Simulation summary

NaCl-type NaI by DFT-PBEsol (remark: without LO-TO splitting) => ω$_{max}$(Γ) 118 cm⁻¹ [experiment: NaI (Fm-3m): highest zone-centre phonon 115 cm⁻¹ (film, far-infrared transmission)]
Be (P6$_{3}$/mmc), under an applied pressure of 2.5 GPa by DFT-PBE => electronic density of states near the Fermi level (within about 0.2 eV) 0.049 states/eV per atom
beta-MgPd$_{3}$ (Pm$\bar{3}$m) by DFT (LDA) (remark: without LO-TO splitting) => ω$_{max}$(Γ) 273 cm⁻¹
rocksalt CsCl by PET-OMAD-S (machine-learned potential) => elastic Debye temperature θ$_{D}$ 133.8 K [experiment: CsCl (Pm-3m): Debye temperature 159 K (from elastic constants)]
ZnTe (F$\bar{4}$3m), under an applied pressure of 2 GPa by Stillinger-Weber (force field) => mean atomic volume 27.4 Å3/atom [experiment: ZnTe (F-43m) at ambient pressure: volume 28.22 Å³/atom (diffraction)]
AgAl$_{3}$ (Pm$\bar{3}$m), in the CuAl$_{3}$ lattice by DFT-PBEsol => electronic density of states near the Fermi level (within about 0.2 eV) 0.336 states/eV per atom
La3Zn2Ag (P-3m1) by DFT-PBEsol => ΔH$_{f}$ -0.25 eV per atom
TiAgCuRu (P4mm), in the TiAgCuAl lattice by DFT-PBEsol => ρλ perpendicular to the c-axis 7.508 10⁻¹⁶ Ω m², ρ$_{0}$ × λ (∥ c) 17.70 10⁻¹⁶ Ω m²